Calculated properties

| formula | space group | case | functional | remark | result | observed |
|---|---|---|---|---|---|---|
| (1 1 0)-oriented orthorhombic LaSO surface | Cmce | 8.2 Å film | PBE | - | theoretical Eg^dir 2.040 eV | - |
| (1 0 0)-oriented tetragonal Na5SrCaP3 surface | I-4m2 | 9.9 Å film | PBE | - | nearest-neighbor distance averaged over all atoms 2.912 Å; film thickness (nucleus to nucleus) 11.29 Å; min. internuclear distance 2.800 Å | - |
| rhombohedral MgScAlO4 | R3m | neutral point defect Al_Sc, 28-atom cell, from the pure elements | PBEsol | - | formation enthalpy 2.07 eV | - |
| WC-type NbN | P-6m2 | neutral point defect N_i, 54-atom cell, Nb-rich | PBEsol | doubtful: it includes the strain energy of another functional's geometry | formation enthalpy 5.98 eV | - |
| trigonal Pb3Ge2Si | P3m1 | - | PET-OMAD-S (machine-learned potential) | - | mean atomic volume 31.0 Å3/atom | - |
| Li2SrGeS4 | I-42m | Sb substituting for Ge, under +0.8% of biaxial strain in the (001) plane, 1 in 4 | LDA | - | energy of substitution 1.97 eV | - |
| (1 1 0)-oriented tetragonal CoNiSi4 surface | I4_1/amd | 5.7 Å film | LDA | - | near-Fermi-level density of states (DOS, window half-width ≈ 0.2 eV) 0.581 states/eV per atom | - |
| (0001)-oriented trigonal SnO2 surface | P3_221 | 12.5 Å film | PBE | doubtful: it includes the strain energy of another functional's geometry | γ_surf 0.66 J/m² | - |
| Ag6InSn | P4/mmm | Al substituting for Sn, 1 in 4 | PBE | - | lattice constant a 4.233 Å; unit cell dimension c 8.445 Å; average nearest-neighbor distance at the 12-coordinate dopant site 2.930 Å; relative variation of the volume per atom -1.425 % | - |
| CaHCl | P63/mmc | (11-20) surface, 5.8 Å film | PBE | - | IP 4.57 eV | - |
| HfSnSe2Te2 | Pm | - | rev-vdW-DF2 | - | mean atomic volume 29.3 Å3/atom | - |
| CO2 | P3121 | - | MACE-MPA-0 (machine-learned potential) | - | mean atomic volume 7.4 Å3/atom | CO2 (Pa-3): volume 14.82 Å³/atom (150 K, diffraction) |
| (1 0 0)-oriented orthorhombic Ti4CN surface | Cmmm | 7.1 Å film | PBE | - | near-Fermi-level density of states (DOS, window half-width ≈ 0.2 eV) 1.042 states/eV per atom | - |
| monoclinic Mg3Zn5O8 | Pm | - | PBEsol | - | lattice constant a 7.639 Å; length of lattice vector b 3.261 Å; unit cell dimension c 7.640 Å | - |
| monoclinic Cs6KRbBr4I4 | C2/m | - | PBEsol | - | theoretical electronic band gap 3.80 eV | - |
| (0001)-oriented rhombohedral Li3Ga2 surface | R-3m | 4.6 Å film | PET-OMat-S (machine-learned potential) | - | γ_surf 0.63 J/m² | - |
| trigonal MgCd3Zn2S6 | P3m1 | neutral point defect Va_S (site 1 of 6), 36-atom cell | LDA | - | theoretical max. energy gap near EF 1.268 eV; theoretical electronic gap between occupied and empty levels 1.268 eV | - |
| tetragonal WPt3 | I4/mmm | - | PBE | - | lattice constant a 3.919 Å; unit cell dimension c 8.078 Å | - |
| Na3VO4 | I-42m | Mo substituting for V, 1 in 4 | PBEsol | - | lattice constant a 5.117 Å; unit cell dimension c 9.163 Å; average nearest-neighbor distance at the 4-coordinate dopant site 1.820 Å; relative variation of the volume per atom 1.333 % | - |
| CrB-type NbB | Cmcm | (001) surface, 7.9 Å film | vdW-DF-C09 | doubtful: it includes the strain energy of another functional's geometry | γ_surf 3.84 J/m² | - |
| (0 0 1)-oriented monoclinic Ba2MnO3 surface | C2/c | 19.0 Å film | LDA | not the ground state | electron affinity (EA) 1.39 eV | - |
| rhombohedral Sn2GeSi5 | R3m | point defect P_Si (site 5 of 5), 1 in 20 | PBE | doubtful | M_tot per cell 0.282 Bohr magnetons; largest local magnetic moment (spin contribution) 0.014 Bohr magnetons | - |
| (1 1 1)-oriented L12 Ni3Mn surface | - | 8.1 Å film | MACE-MPA-0 (machine-learned potential) | - | γ_surf 2.19 J/m² | - |
| orthorhombic WMoSe4 | Pmma | 2D slab, 1 layer | PBE+D3(BJ) | - | electron affinity (EA) 3.67 eV | - |
| ZrTiN2 | P-6m2 | (11-20) surface, 9.1 Å film | PBEsol | - | nearest-neighbor distance averaged over all atoms 2.080 Å; film thickness (nucleus to nucleus) 7.726 Å; min. internuclear distance 1.962 Å | - |
| defect chalcopyrite ZnIn2Se4 | - | point defect Cd_In (site 1 of 2), 1 in 10 | PBEsol | - | lattice constant a 5.675 Å; unit cell dimension c 11.45 Å; average nearest-neighbor distance at the 4-coordinate dopant site 2.631 Å; relative variation of the volume per atom -0.615 % | - |
| monoclinic HfZrSe2Te2 | P2/m | - | rVV10 | - | ΔHf -1.04 eV per atom | - |
| (1 1 0)-oriented cubic AuAgIn surface | F-43m | 9.0 Å film | PBEsol | - | nearest-neighbor distance averaged over all atoms 2.738 Å; film thickness (nucleus to nucleus) 6.918 Å; min. internuclear distance 2.718 Å | - |
| tetragonal BaSrZrSnO6 | I-4 | - | PBE | doubtful: the cell and its end members may not have kept one structure | mixing energy relative to Sr2ZrSnO6 and Ba2ZrSnO6 in the I4/m structure 7.807 meV per atom | - |
| NiSb2 | Pnnm | (010) surface, 9.5 Å film | MACE-MPA-0 (machine-learned potential) | - | γ_surf 0.60 J/m² | - |
| orthorhombic SnGeO4 | Cmmm | point defect Cr_Ge, 1 in 4 | HSEsol | doubtful | theoretical max. energy gap near EF 1.875 eV | - |
| (0 1 0)-oriented orthorhombic Cu2GeSe3 surface | Imm2 | 11.9 Å film | PBE | - | vacuum work function 4.77 eV | - |